ordered In0.5Al0.5N (P3m1), lattice fixed to that of GaAlN2 / HSE06@PBE / calculated band gap: 1.9 eV [observed: In0.5Al0.5N (alloy, wurtzite, P63mc): optical gap = 2.56 eV (film, sputtered on sapphire, degenerate n-type 10^20-10^21 cm-3, Burstein-Moss shifted)]
cubic BaZrO3 / HSEsol / calculated band gap: 4.6 eV [observed: band gap = 5.0 eV (perovskite, powder, optical spectroscopy)]
GeSi3 (Pmc21), +2.25% shear strain between [001] and [100] / HSE / calculated band gap: 0.8 eV
cubic CaZrO3, P = 1.5 GPa / HSE06@PBE / calculated band gap: 5.3 eV
AgCu3O2 (R-3m), P = 8 GPa / GW (G0W0@PBE) (remark: doubtful: the step to a band edge, which was taken from another method's bands, may not hold here) / calculated band gap: 1.2 eV
MgCd3Zn2O6 (P3m1) / vdW-DF-cx (remark: doubtful: the gap is so narrow that the bands may be crossed or inverted) / calculated band gap: 0.1 eV
B2Al3P4As (R3m) / GGA-PBEsol / calculated band gap: 0.2 eV
Sr2TiGeO6 (Fm-3m), lattice fixed to that of Sr2ZrGeO6 / B3LYP / calculated band gap: 4.3 eV
Pt6HgSn (R-3m) / GGA-PBEsol / calculated band gap: 0.0 eV
SnGe6Si (P3m1), +3% uniaxial strain along [0001] / HSE / calculated band gap: 0.0 eV
LaAgNi (P-6m2) / r²SCAN / calculated band gap: 0.0 eV
ordered W0.5Mo0.5N (P63/mmc), uniaxial ε_[1-100] = +3%, ε⊥ = 0 / GGA-PBEsol / calculated band gap: 0.0 eV